First-principles data

We ran r2SCAN+D4 on Ga4Na9 [Cmcm, No. 63] (+2% (001) biaxial strain) (remark: doubtful) and found that its density of states within about 0.4 eV of the Fermi level is 0.363 states/eV per atom. We ran GGA-PBEsol on Ni8CoFe2Mn [C2/m, No. 12] (+2% uniaxial strain parallel to [100]) and found that its net magnetic moment is 1.30 μB/atom. Measurements on unstrained ScAlO3 (Pnma) find a volume of 9.30 Å³/atom (283 K, diffraction). We ran PET-OMat-S+D3(BJ) (machine-learned potential) on scandium aluminate [Cm, No. 8] (-1.5% (100) biaxial strain) and found that its volume is 11.0 Å³/atom. We ran revPBE on MoAlNb [P3m1, No. 156] and found that its volume is 16.7 Å³/atom. We ran r2SCAN+D4 on MgCd2SeTe2 [Cm] (+3% uniaxial strain along [010], other dimensions held) and found that its energy relative to the unstrained cell is 5.850 meV/atom and its uniaxial stress, positive in tension is 1.937 GPa. We ran GGA-PBE on NiAgIn [P3m1] (+2% uniaxial strain along [1-100], other dimensions held) and found that its computed band gap is 0.00 eV. We ran revPBE on Zn2PI [P-6m2, No. 187] (under an applied pressure of 0.5 GPa) and found that its volume is 22.3 Å³/atom. When FeCoLi2F7 [Imma, No. 74] is calculated with PBE+U, the net magnetic moment is 0.18 μB/atom. When BiPbGd [I4_1/amd, No. 141] is calculated with PBE+U, the volume is 30.2 Å³/atom. When ordered Hf0.4Ti0.6O2 [C2/m, No. 12] is calculated with GGA-PBEsol, the hole mass (harmonic mean over directions) is 0.738 m_e. We ran EAM (force field) on Fe3CoNi8 [Pmmm] (remark: without LO-TO splitting) and found that its highest zone-center phonon frequency is 311 cm-1. Measurements on As2S3 (phase not stated) find a smallest direct gap of 2.8 eV (single crystal, absorption). When As2S3 [C2/m] is calculated with PBE+D4, the computed smallest direct gap is 0.920 eV.